First-principles data

Pb2SeTe in P4/mmm
functional: HSE06
calculated bandgap: 0.54 eV
experiment: PbSe0.5Te0.5 (alloy, Fm-3m): band gap = 0.3 eV (300 K, optical gap)

XeF2 in Fm-3m
functional: LDA
calculated bandgap: 0.00 eV

CuSO$_{4}$ in C2/c
functional: LC-ωPBE
remark: doubtful
calculated bandgap: 8.87 eV

Hg$_{4}$CoY$_{5}$ in P4/mmm, at 2 GPa
functional: HSE06
calculated bandgap: 0.00 eV